Computed values

| Crystal | Symmetry | Case | Method | Result |
|---|---|---|---|---|
| ordered Sn₀.₁₂₅Ge₀.₇₅Si₀.₁₂₅ | P4̄2m | - | DFT-HSE06 | heat of formation 0.0 eV atom⁻¹ |
| NiSe2O7 | P-1 | - | r²SCAN+U+rVV10 | maximum local magnetic moment 1.72 Bohr magnetons; magnetisation μ_0M 0.00 T; energy gain of the FM state over the most stable alternative spin configuration -7 meV per magnetic atom |
| RbTa16Si4Te16 | P4/m | - | r²SCAN+rVV10 | net magnetic moment μ 0.0 μB/atom |
| Ti26Ta3Nb3N32 | R32 | - | DFT-r2SCAN | net magnetic moment μ 0.0 μB/atom |
| PaFrO₃ | Pm3̄m | - | r²SCAN+rVV10 | heat of formation -3.3 eV atom⁻¹ |
| InNi₄Y | Cmmm | - | DFT-r2SCAN | V/N 15 Å3/atom |
| Ir₂ReTa | Pmm2 | - | DFT-r2SCAN | shear modulus G 184 GPa; modulus of elasticity in tension 469 GPa |
| Al₃BaLiN₄ | P4₂/m | - | r²SCAN+rVV10 | V/N 12 Å3/atom |
| Sc2BO | Cmcm | - | DFT-r2SCAN | density ρ 4.00 g/cm^3; energy above the convex hull of competing phases 72 meV atom⁻¹; energy of cohesion 6.15 eV atom⁻¹; Fermi-level density of states 0.30 per eV per atom |
| AgPd₂Mg₂ | P4/mbm | - | DFT-r2SCAN | V/N 17 Å3/atom |
| ZnNiSi | Pnma | - | DFT-r2SCAN | net magnetic moment μ 0.0 μB/atom |
| Ac2Pd2Pb | P4/mbm | - | DFT-r2SCAN | heat of formation -0.9 eV atom⁻¹ |
| Fe₃Mn₃Nb₂Zr₂Si₂ | P6̄m2 | (0001) surface | DFT-r2SCAN | γ_surf 2.1 J/m² |
| Th₃Y₄KAs₆Te₂ | R3̄m | - | DFT-PBEsol | V/N 27 Å3/atom |
| Au₃Lu₃Sb₄ | I4̄3d | pH: 7 | a Pourbaix diagram (r²SCAN, with tabulated energies of ions and oxides) | Pourbaix decomposition energy at pH 7 and 0 V 1.05 eV atom⁻¹; atomic fraction lost to dissolution or gas evolution at pH 7 and 0 V (excluding O and H) 30 %; PBR based on oxygen-containing solid products (pH 7, 0 V) 0.0 |
| InAuTe₂ | P4̄m2 | - | r²SCAN+rVV10 | V/N 33 Å3/atom |